Within DFT-HSE06, hexagonal Mg₃Y₃PtCuAl [P6̄] is found to have a theoretical energy gap of 0.00 eV.
Sc2Ti2O7 [Fd-3m] was studied in rSCAN (remark: doubtful: it includes the strain energy of another functional's geometry), where its formation energy equals -3.55 eV/atom.
Within HSE06+D3, rhombohedral CS₁₄ [R3̄m] (under an applied pressure of 0.5 GPa) is found to have a cell volume per atom of 26.0 Å^3/atom. As measured, CS14 (R-3m) at ambient pressure has a volume of 25.30 Å³/atom (diffraction).
Within DFT-r2SCAN, hexagonal MgAl₂B₆ [P6/mmm] is found to have a cell volume per atom of 8.7 Å^3/atom.
MgAg2GeTe4 [Ama2] was studied in DFT-HSE06, where its cell volume per atom equals 32.1 Å^3/atom.
Within PET-MAD-S 1.6 (machine-learned potential), monoclinic Cs₃Au₂I [C2/c] is found to have a transverse acoustic velocity vT in polycrystalline form of 0.999 km s⁻¹ and a Debye temperature ΘD from the average sound velocity of 89.39 K.
PbNb6Se16 [Amm2] was studied in DFT-HSE06 (remark: doubtful: it includes the strain energy of another functional's geometry), where its formation energy equals -0.51 eV/atom.
PbO [P63mc] was studied in DFT-HSE06, where its theoretical energy gap equals 2.39 eV. When PbO (phase not stated) is measured, the band gap is 1.9 eV (298 K).